Cu4Sn7S16 (R-3m): calculated and measured properties

Band gap. Calculations give 0.65 eV with r2SCAN+rVV10. Experiment gives 0.63 eV (rhombohedral, powder, 300 K, UV-Vis diffuse reflectance) and 0.8 eV (trigonal).

Density. Calculations give 4.67 g/cm³ with r2SCAN+rVV10. Experiment gives 4.697 g/cm³ (trigonal, single crystal, calculated from X-ray cell).